Calculated properties

Task: estimate the DFT (PBE) result for NbTaS$_{4}$ in Cm, no. 8.
Answer: calculated band gap 0.00 eV

Task: estimate the HSE06@PBE result for a sheet of MoSeTe in P-3m1 (2 layers).
Answer: calculated band gap 1.55 eV

Q: What does WC give for a nanosheet of Ge$_{4}$Te$_{3}$Se?
A: The calculated band gap is 0.89 eV.

Task: estimate the DFT-LDA result for a (110) slab of NaKH$_{2}$ in P4/mmm, no. 123 (12.8 Å film).
Answer: calculated band gap 2.35 eV

Q: What does PW91 give for a (001) slab of rocksalt silver(I) chloride (16.3 Å film)?
A: The calculated band gap is 1.00 eV.
When bulk AgCl (Fm-3m) is measured, the band gap is 3.2 eV (298 K).

Q: What does HSE06@PBE give for tetragonal perovskite strontium hafnium oxide?
A: The calculated band gap is 5.95 eV.
When SrHfO3 (cubic perovskite, Pm-3m) is measured, the band gap is 6.1 eV.

Q: What does DFT (PBEsol) give for a (110) slab of chalcopyrite magnesium silicon nitride in I$\bar{4}$2d, no. 122 (6.5 Å film)?
A: The calculated band gap is 2.36 eV.
Measurements on bulk MgSiN2 (wurtzite-type superstructure, orthorhombic, Pna21) find a band gap of 5.6 eV (powder, X-ray absorption and emission spectroscopy).

Q: What does r2SCAN+D3(BJ) give for bcc thallium metal?
A: The calculated band gap is 0.00 eV.
When Tl (P63/mmc) is measured, the band gap is 0 eV (a metal, no gap).

Q: What does DFT-LDA give for scandium monogermanide in Cmcm, no. 63?
A: The calculated band gap is 0.00 eV.

Q: What does DFT (r2SCAN) give for the (100) surface of NbP2 in C2/m (11.6 Å film)?
A: The calculated band gap is 0.00 eV.

Task: estimate the DFT (PBE) result for a (010) slab of NbLaBa$_{2}$O$_{6}$ in C2/m, no. 12 (6.1 Å film).
Answer: calculated band gap 2.75 eV

Q: What does DFT (PBE) give for a (100) film of IrCo2Ni (about 10 Å thick ({100} on the underlying tetragonal axes), with Rh for the outermost Co)?
A: The calculated band gap is 0.00 eV.

Q: What does DFT (PBE) give for a (11$\bar{2}$0) slab of SnGaAg$_{2}$ in P$\bar{6}$m2, no. 187 (4.8 Å film)?
A: The calculated band gap is 0.00 eV.

Task: estimate the DFT (PBEsol) result for a (001) slab of TiGeSi in C2/c, no. 15 (10.8 Å film).
Answer: calculated band gap 0.00 eV

Task: estimate the DFT (PBEsol) result for the (10-10) surface of InAl2 in P-3m1 (10.6 Å film).
Answer: calculated band gap 0.00 eV

Task: estimate the HSE06@PBE result for Ga$_{2}$C$_{3}$N$_{6}$ in R$\bar{3}$c, no. 167.
Answer: calculated band gap 2.97 eV